Calculated properties

Calculations on a two-dimensional crystal of Sn2HfTe4SSe with r²SCAN (remark: doubtful: it includes the strain energy of another functional's geometry) yield a mixing enthalpy ΔH_mix with respect to HfSn2S5Se and HfSn2Te5Se in the same 2D structure of 35.73 meV atom⁻¹. With revPBE+D3(BJ), we obtain for a neutral Bi-on-Sb antisite in BiSbSe3 in R3m (under -0.5% of biaxial strain in the (0001) plane, 35-atom cell, from the pure elements) (remark: doubtful: it includes the strain energy of another functional's geometry) an E_f of -0.4 eV. With PBE, we obtain for SnSi3 in P3m1 (remark: doubtful: it includes the strain energy of another functional's geometry) an E_form of 0.2 eV atom⁻¹. Calculations on L12 Zn3Ti in Pm-3m, #221 with PBEsol yield a density of states within about 0.2 eV of the Fermi energy of 0.774 states/eV per atom and a mean carrier speed at the Fermi energy of 3.590 10⁵ m/s. Calculations on a (010) slab of Al2GaIn2P5 in Cm, #8 (4.0 Å slab) with HSE06@PBE yield a computed Eg^dir of 2.839 eV. In experiments on Rb2SnCl6 (Fm-3m), the volume is 28.94 Å³/atom (diffraction). With SevenNet-0 (machine-learned potential), we obtain for vacancy-ordered double perovskite rubidium hexachlorostannate in Fm-3m, #225 a volume of 32 A^3/atom. With PBEsol, we obtain for a (110) slab of TiHfGe2Si2 in F222, #22 (8.6 Å slab) a density of states within about 0.2 eV of the Fermi energy of 0.622 states/eV per atom. With PBEsol, we obtain for a (100) slab of Al2GaInN4 in I-4, #82 (11.3 Å slab) (remark: doubtful: it includes the strain energy of another functional's geometry) a surface formation energy of 2.6 J/m2.